Simulation summary

1. ScSn2 (Cmcm): HSE06 hybrid DFT D(E) averaged from about 0.2 eV below to about 0.2 eV above E$_{F}$ 0.385 states/eV per atom
2. δ-Sb$_{2}$Te, +0.8% uniaxial deformation along [1-100]: r2SCAN+D3(BJ) D(E) averaged from about 0.2 eV below to about 0.2 eV above E$_{F}$ 0.070 states/eV per atom, E$_{strain}$ 0.314 meV per atom, uniaxial stress (tension positive) 0.414 GPa
3. BaHfTe$_{3}$ (No. 167): DFT (PBEsol) lowest q = 0 optical phonon frequency ν$_{opt}$ (minus sign if imaginary) -51.89 cm⁻¹
4. Au$_{5}$Hf (No. 189): HISS lowest q = 0 optical phonon frequency ν$_{opt}$ (minus sign if imaginary) 56.42 cm⁻¹
5. LiAlO2 (R-3m): HSE06 hybrid DFT formation energy from the elements -2.7 eV atom⁻¹; vs experiment: LiAlO2 (P41212): formation enthalpy -1190 kJ/mol (298 K, Kubaschewski's thermochemical tables)
6. V2Al (Cmcm): PET-OMat-S (machine-learned potential) (remark: without LO-TO splitting) highest-frequency Γ mode without LO–TO splitting 377 cm⁻¹
7. TaIn3 (I4/mmm): HSE06 hybrid DFT C33 197.5 GPa, C44 51.14 GPa, Poisson's ratio (Hill) 0.270, polycrystalline longitudinal sound velocity 4.189 km s⁻¹, S-wave velocity of the polycrystalline material 2.351 km s⁻¹, Debye temperature derived from elastic moduli 284.0 K
8. NbSiV (No. 129): OFR2 formation energy from the elements -0.6 eV atom⁻¹
9. C$_{2}$GeSiW$_{4}$ (No. 187): PET-OMat-S (machine-learned potential) formation energy from the elements 0.1 eV atom⁻¹
10. Rb4Au4Se2TeS (Imm2): HSE06 hybrid DFT V/N 35 Å³/atom
11. C$_{2}$CuNa (No. 123), +2% (110) biaxial strain: r2SCAN meta-GGA (remark: doubtful) static relative permittivity 6
12. HI$_{2}$La (No. 194): DFT-LDA V/N 28 Å³/atom